Calculated properties

At the GGA-PBEsol level, a neutral Ga antisite on the In site (site 1 of 3) in InGaP2 (Pm) (supercell size: 24 atoms, reference: pure elements) (remark: doubtful) shows an energy of formation of -0.33 eV.
At the MACE-MPA-0 (machine-learned potential) level, a neutral O vacancy (site 2 of 2) in Li2TaNbO6 (R3) (supercell size: 40 atoms, reference: pure elements) shows an energy of formation of 5.07 eV.
According to RPBE, Pd2PtNi3Ge2Si (Pm) has a N(E) within ~0.4 eV of EF of 0.312 states/eV per atom and a Pt3Ni3Ge2Si–Pd3Ni3Ge2Si mixing energy (Pm endmembers as reference) of -12.04 meV per atom.
According to MACE-MPA-0 (machine-learned potential), a B dopant on a Si site (site 3 of 3) in SnSiGe2 (P3m1) (substituted fraction x = 1/9) has an energy of substitution of 1.45 eV.
According to GGA-PBEsol, the (110) surface plane of CsCl-type LiPd (Pm-3m) (8.3-Å-thick slab) has a specific surface energy of 1.18 J m⁻².
At the r2SCAN+rVV10 level, a neutral W-on-Ta antisite in WTaS2Se2 (P3m1) (24-atom cell) shows a N(E) within ~0.4 eV of EF of 0.261 states/eV per atom.
According to GGA-PBE, selenospinel CuRh2Se4 (remark: doubtful) has a N(E) within ~0.4 eV of EF of 0.466 states/eV per atom.
According to GFN1-xTB (tight binding), Ge9Sn (Cm) has a V/N of 25.1 Å³/atom.
According to GGA-PBEsol, the (010) surface plane of GeCSi6 (Cm) (9.3-Å-thick slab) has a N(E) within ~0.2 eV of EF of 0.266 states/eV per atom.
At the AM05 level, the (001) surface plane of PdBiSb (P-1) (12.6-Å-thick slab) shows a specific surface energy of 0.43 J m⁻².
At the GGA-PBEsol level, Hf2TiCo3Ge2Si (Pm) shows a V/N of 14.0 Å³/atom.
According to MACE-MPA-0+D3(BJ) (machine-learned potential), InScO3 (P63/mmc) has a V/N of 12.9 Å³/atom.
At the LDA level, ScGaAl2P4 (P4/mmm) shows a N(E) within ~0.2 eV of EF of 0.291 states/eV per atom.
According to LDA, a neutral Mn antisite on the Ir site in Mn3Ir (P63/mmc) (24-atom supercell) (remark: doubtful: the run may have ended in a false, metastable or unconverged electronic or spin state) has a N(E) within ~0.4 eV of EF of 1.100 states/eV per atom, a total spin moment per cell of 0.000 Bohr magnetons and a maximum local spin moment of 0.000 Bohr magnetons.
According to GGA-PBE, a F dopant on an O site (4-fold site) in sodalite-type Ca4Al6O13 (substituted fraction x = 1/26) has a unit cell dimension a of 8.929 Å, an average distance from the impurity site to the 4 nearest atoms of 2.546 Å and a relative change in volume per atom of 1.892 %.
At the HSE level, a Bi dopant on a Se site (next to 3 Hg and 1 Zn) in HgZnSe2 (P3m1) (substituted fraction x = 1/16) shows a calculated highest occupied to lowest unoccupied eigenvalue gap of 0.000 eV.
According to GGA-PBEsol, Au3CdSn (P3m1) has a N(E) within ~0.4 eV of EF of 0.302 states/eV per atom.
According to rev-vdW-DF2, Cl substituting for Se (site 4 of 5) in W2Mo2Se5Te3 (P3m1) (1 in 15) (remark: doubtful) has a total spin moment per cell of 0.366 Bohr magnetons and a maximum local spin moment of 0.068 Bohr magnetons.
At the GGA-PBEsol level, Ta2WMo2 (I4mm) shows a ΔEf of -0.17 eV/atom.
According to MACE-MPA-0 (machine-learned potential), Co substituting for Cu in AuCuSb2 (P-3m1) (1 in 9) has an energy of substitution of -0.21 eV.
At the r²SCAN level, S substituting for N (next to 1 Hf and 5 Ti) in Hf2Ti3N5 (I4/mmm) (1 in 25) shows a N(E) within ~0.4 eV of EF of 0.381 states/eV per atom.
According to r²SCAN, Sc6AlGa3N10 (Amm2) has a ΔEf of -1.42 eV/atom.
At the r2SCAN+rVV10 level, HfTiN (Cmmm) shows a N(E) within ~0.2 eV of EF of 0.416 states/eV per atom.
According to GGA-PBEsol, Ti (Cmcm) has a V/N of 16.6 Å³/atom. When Ti (P63/mmc) is measured, the volume is 17.64 Å³/atom (diffraction).
According to MACE-MPA-0 (machine-learned potential), a neutral S self-interstitial in HfZr2SnS8 (C2/m) (supercell size: 24 atoms, reference: pure elements) has an energy of formation of 0.55 eV.
At the r2SCAN+D4 level, an isolated sheet of rhombohedral Sb2Se3 (2 monolayers) shows a calculated smallest direct gap of 0.444 eV. Measurements on bulk Sb2Se3 (phase not stated) find a smallest direct gap of 1.17 eV (polycrystal, stoichiometric).
According to r2SCAN+rVV10, an isolated sheet of HSnPO3 (Cc) (2 monolayers) has a VBM depth below vacuum of 6.19 eV.
At the MACE-MPA-0+D3(BJ) (machine-learned potential) level, NaTaO3 (R-3) shows a K0 of 84 GPa.
At the r²SCAN level, a neutral Pd-on-Sn antisite in half-Heusler HfPdSn (F-43m) (24-atom cell) shows an average nearest-neighbor outward relaxation at the defect site of 0.055 Å and a maximum host-atom displacement Δr_max of 0.055 Å.
At the GGA-PBE level, the (10-10) surface plane of Hf3CN2 (P-3m1) (11.0-Å-thick slab) shows a vacuum work function of 3.80 eV.
According to GGA-PBE, a Mg dopant on an In site in LuAu2In (Fm-3m) (substituted fraction x = 1/8) (remark: doubtful) has an energy of substitution of -0.60 eV.
According to MS2, the (11-20) surface plane of In2PAs (R-3m) (9.8-Å-thick slab) (remark: doubtful: it includes the strain energy of another functional's geometry) has a specific surface energy of 0.70 J m⁻².